First-principles data

crystal	symmetry	system	functional	remark	result	expt.
Ba4Ge3O10	#139	+1.5% strain along [110], no Poisson relaxation	DFT (PBEsol)	-	calculated electronic band gap 0.46 eV	-
AsTe2	#12	-	hybrid DFT (HSE06)	-	calculated electronic band gap 0.00 eV	-
NbTaV	Imma	-	hybrid DFT (HSE06)	without LO-TO splitting	highest-frequency Γ mode without LO–TO splitting 316 cm-1	-
Ga6NP4As	#156	-	rev-vdW-DF2	-	cell volume per atom 19.5 Å³/atom	-
NbPtGa	F-43m	-	DFT (PBEsol)	-	shear modulus (VRH average) 72.06 GPa; polycrystalline Young's modulus (Hill) 191.2 GPa; C11 251.0 GPa; C12 150.9 GPa; C44 91.98 GPa	-
Ga5AlN2Sb4	#156	-	HISS	-	cell volume per atom 22.4 Å³/atom	-
Ba2RuAlO6	Fm-3m	-	SevenNet-l3i5 (machine-learned potential)	not the ground state	longitudinal sound velocity v_l (polycrystalline) 6.213 km s⁻¹; polycrystalline shear wave velocity 3.246 km s⁻¹; Debye temperature derived from elastic moduli 462.5 K	-
Sc4Se3SCl4	Fmm2	-2% biaxial strain in the (001) plane	DD-RSH-CAM	-	calculated electronic band gap 2.91 eV	-
NaVOCl4	#5	-	r2SCAN+D3(BJ)	-	wavenumber of the lowest-lying optical phonon at the Brillouin zone centre (negative if imaginary) 13.30 cm-1; average high-frequency dielectric constant 4.169; polarization-averaged long-wavelength refractive index 2.042	-
TaNbCN	P-6m2	-	PBEsol+SOC	-	DOS within ~0.2 eV of E_F 0.512 states/eV per atom	-
GeSi5	P3m1	-	DFT (PBEsol)	-	bulk modulus B 90 GPa	-
Sr3Fe2O5	#71	under 6 GPa	v2-sregTM	-	net spin moment 0.63 μB/atom	-
LiK2BiCl6	#146	-	SevenNet-0+D3(BJ) (machine-learned potential)	doubtful	ΔH_f -1.76 eV atom⁻¹	-
NiCo4Pd	#10	-	PBEsol+SOC	-	net spin moment 1.27 μB/atom	-
BaCd3Te4	#65	-	DFT (r2SCAN)	-	cell volume per atom 32.0 Å³/atom	-
Ga2AlN3	P31m	-	PET-OMat-S (machine-learned potential)	-	cell volume per atom 11.4 Å³/atom	-
BaPbTi2O6	P4mm	-	hybrid DFT (HSE06)	-	calculated electronic band gap 3.22 eV	-
L12 TiPd3	-	ε_[111] = +3%, uniaxial	MEAM (force field)	-	cell volume per atom 15.1 Å³/atom	unstrained TiPd3 (Pm-3m): volume 13.94 Å³/atom (diffraction)
MgBeCu2F8	#2	-	DFT (r2SCAN)	-	frequency of the highest optical mode at Γ in the computed cell 656.3 cm-1; largest local spin magnetic moment μ_spin 0.809 Bohr magnetons	-
Zr6GaAl	#187	-	LAK	doubtful: it includes the strain energy of another functional's geometry	ΔH_f -0.28 eV atom⁻¹	-
Zr3Ag2AuAl3	P-62m	on the lattice of Zr3Rh2AuAl3	vdW-DF-cx	-	calculated electronic band gap 0.00 eV	-
HgHI	#1	-	r2SCAN50	-	calculated electronic band gap 4.57 eV	-
MgPb3Sn2Te6	C2/m	-	PET-OMAD-S (machine-learned potential)	-	bulk modulus B 44 GPa	-
MgBeGe2As4	#82	-	DFT (PBEsol)	without LO-TO splitting	highest-frequency Γ mode without LO–TO splitting 483 cm-1	-